| Formula | Space group | Case | observed | Functional | Result |
|---|---|---|---|---|---|
| ScNi | - | film, in (110) orientation,, approximately 9 Å thick | - | GGA-PBEsol | cell length a 3.124 angstrom; unit cell dimension b 4.418 angstrom; nearest-neighbor distance averaged over all atoms 2.568 angstrom; vertical distance between the top and bottom atoms 6.719 angstrom |
| MgGa3 | Pm-3m | - | - | GGA-PBEsol | cell length a 4.135 angstrom |
| La5CuBi3 | P63/mcm | Gd substituting for La (8-fold site), 1 in 20 | - | GGA-PBEsol | cell length a 9.682 angstrom; lattice constant c 6.608 angstrom; mean distance between the dopant and its 8 nearest neighbours 3.370 angstrom; ΔV/V (per-atom volumes) -0.429 % |
| InAlSb2 | R3m | - | - | r²SCAN | cell length a 4.501 angstrom; lattice constant c 22.07 angstrom; crystal density 4.957 g cm⁻³; nearest-neighbor distance averaged over all atoms 2.715 angstrom; minimum interatomic distance 2.670 angstrom |
| orthorhombic LaYO3 | Pnma | - | a = 6.086, b = 8.511, c = 5.89 Å (powder, diffraction, on the paper's own axes) | HSE | cell length a 6.068 angstrom; unit cell dimension b 8.531 angstrom; lattice constant c 5.864 angstrom; crystal density 6.035 g cm⁻³; nearest-neighbor distance averaged over all atoms 2.271 angstrom; minimum interatomic distance 2.234 angstrom |
| Cs2Co3S4 | C2/m | point defect Rb_Cs, 1 of 8 replaced | - | HSE | cell length a 12.83 angstrom; unit cell dimension b 14.00 angstrom; lattice constant c 5.816 angstrom; mean distance between the dopant and its 18 nearest neighbours 3.867 angstrom; ΔV/V (per-atom volumes) -0.816 % |
| Ba2Pd3As3 | Immm | point defect Ca_Ba (next to 8 As and 6 Pd), 1 of 8 replaced | - | r²SCAN | cell length a 4.446 angstrom; unit cell dimension b 4.483 angstrom; lattice constant c 36.03 angstrom; mean distance between the dopant and its 14 nearest neighbours 3.351 angstrom; ΔV/V (per-atom volumes) -1.606 % |
| La4InTe3 | I4/mmm | point defect Pb_In, 1 of 4 replaced | - | r²SCAN | cell length a 6.522 angstrom; lattice constant c 13.09 angstrom; mean distance between the dopant and its 6 nearest neighbours 3.270 angstrom; ΔV/V (per-atom volumes) 0.200 % |